Calculated properties

Measurements on SnS (Pnma) find an electronic permittivity of 19 (single crystal, along b, 300 K, oscillator fit to polarised far-infrared reflectivity). We ran DFT (LDA) on α-SnS (space group Pnma) and found that its electronic dielectric constant is 19.7.

We ran DFT (LDA) on wolframite-type WNiO4 and found that its electronic dielectric constant is 14.2.